First-principles data

PBEsol gives hexagonal Mo₃NbHf₂N₆ (space group P-62m, No. 189) a bulk modulus of 329 GPa. PBE+D3(BJ) predicts that a (11-20)-oriented trigonal AlGaInAs₃ surface (space group P3m1, No. 156) (thickness t = 8.2 Å) has a calculated smallest direct gap of 1.267 eV. PBEsol gives a neutral aluminum vacancy defect (v(Al)) (3-fold site) in monoclinic Al₂Ga₂N₃As (space group Pm, No. 6) (32-atom host supercell) a density of states within about 0.4 eV of the Fermi level of 0.155 states/eV per atom. PBE predicts that a (110)-oriented tetragonal WGeSi surface (space group I4mm, No. 107) (thickness t = 4.6 Å) has a work function of 4.5 eV. PBEsol gives B substituting for C (next to 1 Si and 3 Sn) in SnSi2C3 (space group P3m1) (1 in 12) a lattice constant a of 3.239 Å, a lattice constant c of 8.099 Å, a mean distance from the doped site to its 4 nearest neighbours of 2.068 Å and a change in volume per atom of 0.977 %. TPSS gives silver incorporated on the palladium sublattice (Ag(Pd)) in cubic PdPtSi (space group F-43m, No. 216) (site fraction 1/8) (remark: doubtful: it includes the strain energy of another functional's geometry) a substitution energy of 1.5 eV. PBEsol gives Ba2N (space group R-3m) a volume of 34 Å³ per atom. Experiment gives it a volume of 35.03 Å³/atom (293 K, diffraction). LAK predicts that sulfur incorporated on the nitrogen sublattice (S(N)) (site 2 of 4) in monoclinic ordered Ge₁.₅Si₁.₅N₄ (space group C2, No. 5) (site fraction 1/16) (remark: doubtful: it includes the strain energy of another functional's geometry) has a substitution energy of 4.3 eV.